When NaAlSiO$_{4}$ in Pna2$_{1}$, No. 33 is calculated with r²SCAN+rVV10 (remark: without LO-TO splitting), the highest zone-center phonon is 1090 cm-1.
When Na$_{4}$Al$_{3}$Si$_{3}$O$_{12}$Cl in P6$_{3}$, No. 173 is calculated with r2SCAN (remark: without LO-TO splitting), the highest zone-center phonon is 1134 cm-1.
When TbAsO4 in I41/amd is calculated with PBEsol (remark: without LO-TO splitting), the highest zone-center phonon is 859 cm-1. As measured, it has a highest zone-centre phonon of 888 cm⁻¹ (polarised Raman).
When CsBaF$_{3}$ in Cmcm, No. 63 is calculated with r2SCAN (remark: without LO-TO splitting), the highest zone-center phonon is 345 cm-1.
When Na5SbS4I2 in Amm2 is calculated with r²SCAN+rVV10 (remark: without LO-TO splitting), the highest zone-center phonon is 383 cm-1.
When BaYCuS$_{3}$ in Cmcm, No. 63 is calculated with r2SCAN (remark: without LO-TO splitting), the highest zone-center phonon is 318 cm-1.
When TaO$_{2}$(ClO$_{2}$) in C2/m, No. 12 is calculated with r²SCAN+rVV10 (remark: without LO-TO splitting), the highest zone-center phonon is 998 cm-1.
When NbBO$_{4}$ in I4$_{1}$/amd, No. 141 is calculated with r²SCAN+rVV10 (remark: without LO-TO splitting), the highest zone-center phonon is 993 cm-1.